Within DFT (r2SCAN), Ca₂SrBaP₂O in #107 (remark: without LO-TO splitting) is found to have a top zone-centre optical mode of 382 cm^-1.
RbCsGeCl₄ in #107 (uniaxial [110] strain of +2%) was studied in PET-MAD-S 1.6 (machine-learned potential) (remark: without LO-TO splitting), where its top zone-centre optical mode equals 203 cm^-1.
Within DFT (r2SCAN), FeO in #131 (remark: not the ground state; doubtful: the cell isn't fully relaxed; without LO-TO splitting) is found to have a top zone-centre optical mode of 699 cm^-1. As measured, FeO (rock salt, Fm-3m) has a highest zone-centre phonon of 320 cm⁻¹ (inelastic neutron scattering).
Within DFT (r2SCAN), Zn₂Cd₄STe₅ in #156 (remark: without LO-TO splitting) is found to have a top zone-centre optical mode of 278 cm^-1.
La₄S₂TeSeH₄ in #12 was studied in DFT (r2SCAN) (remark: without LO-TO splitting), where its top zone-centre optical mode equals 1061 cm^-1.
Within hybrid DFT (HSE06), CuAgCa₂P₂ in #187 (remark: without LO-TO splitting) is found to have a top zone-centre optical mode of 307 cm^-1.
TiIn₂F₆ in #12 (shear strain of +1.5% between the [001] and [010] directions) was studied in DFT-PBEsol (remark: without LO-TO splitting), where its top zone-centre optical mode equals 574 cm^-1.
Within rVV10, NbOCl₂Br in #12 (at a pressure of 8 GPa) (remark: without LO-TO splitting) is found to have a top zone-centre optical mode of 451 cm^-1.